First-principles data

[rev-vdW-DF2] ZrSiC2 (R3m): formation energy = 0.33 eV/atom
[PET-OMAD-S (machine-learned potential)] hafnium scandium nitride (Hf2ScN) (R3m): lowest q = 0 optical phonon frequency ν_opt (minus sign if imaginary) = 103.6 cm-1
[DFT (PBEsol)] strontium hafnium oxide (Sr4Hf3O10) (I4/mmm): formation energy = -3.40 eV/atom
[DFT (r2SCAN)] aluminum tin oxide (AlSnO3) (P-31m): unit-cell edge length a = 4.971 angstrom, unit-cell parameter c = 6.459 angstrom, mass per unit volume = 4.654 g/cc, average distance from each atom to its closest neighbor = 1.912 angstrom
[DFT (r2SCAN)] chromium aluminum gallium boride (Cr6Al2GaB6) (C2/m), +1% biaxial strain in the (100) plane: unit-cell edge length a = 6.514 angstrom, b = 11.09 angstrom, unit-cell parameter c = 4.166 angstrom, mass per unit volume = 5.841 g/cc, average distance from each atom to its closest neighbor = 2.016 angstrom, shortest Al–neighbor distance in the first coordination shell = 2.272 angstrom
[DFT (PBEsol)] K2HgGeSe4 (I-42m): calculated band gap Eg = 1.38 eV
[r²SCAN50] Mg2HgSSe2 (Cmc2_1): calculated lowest direct band-gap energy E_dir = 5.021 eV
[DD-r²SCANH] C5H8NO3PS (P21/c): calculated band gap Eg = 5.40 eV
[GW (G₀W₀@PBE)] RbBrCl2 (R-3m): calculated band gap Eg = 5.03 eV
[DFT (r2SCAN)] Sm-Zn compound SmZn5 (P6/mmm): volume per atom = 17.4 A^3/atom; vs experiment: volume = 17.68 Å³/atom (diffraction)
[DFT (PBEsol)] AgYS2O8 (C2/m), on the lattice of AgInS2O8: calculated band gap Eg = 3.38 eV
[hybrid DFT (HSE06)] Pt-Ni compound Pt7Ni (Fm-3m), -1% uniaxial strain along [111]: total magnetic moment per atom = 0.49 μB/atom
[DFT (PBEsol)] Ni2PtSi (Pmma): calculated band gap Eg = 0.00 eV
[EAM (force field)] Ti2Co4Al3 (P-3m1): volume per atom = 14.1 A^3/atom
[MS0] CaV2O6 (C2/m), -1% uniaxial strain along [010] (remark: doubtful): directionally averaged hole effective mass (harmonic mean) = 3.748 mₑ
[HSEsol] NbMoC2 (P-6m2): volume per atom = 10.6 A^3/atom